MoSSe [P3m1, trigonal], substitutional Sb on the Mo site (site 1 of 4), substitution level 1/12 | PET-OMat-S+D3(BJ) (machine-learned potential) | substitution energy: 4.67 eV
alpha-bismuth(III) selenide, sheet, 1-layer slab | HSE06@PBE | calculated band gap: 1.45 eV [measured: Bi2Se3 (tetradymite-type layered, R-3m): optical gap 0.63 eV (few layers, film, 3 layers, optical absorption)]
NbTiB₂(010) [Amm2, orthorhombic], film 4.9 angstroms in thickness | GGA-PBEsol | surface energy: 3.86 J/m²
xifengite (Fe₅Si₃) | GGA-PBEsol | density of states within about 0.4 eV of the Fermi level: 0.876 states/eV per atom | spin polarisation near the Fermi level: -34.91 % | largest spin moment on one atom: 1.681 μB [measured: ordered moment 1.05 μB (Mn5Si3 type, for Fe, one of two inequivalent Fe sites)]
NiPtCoRu [P4mm, tetragonal], substitutional Cu on the Co site, 25% Cu substitution | GGA-PBE | spin polarisation near the Fermi level: -9.40 %
NiPtCo [Imm2, orthorhombic] | GGA-PBE | volume: 12.6 Å³ per atom
ordered Sc₀.₅In₀.₅N [P4/mmm, tetragonal] | GGA-PBE | volume: 12.3 Å³ per atom
CrTaO4 [I41md], (110) surface, 7.0 Å film | GGA-PBEsol | surface energy: 1.36 J/m²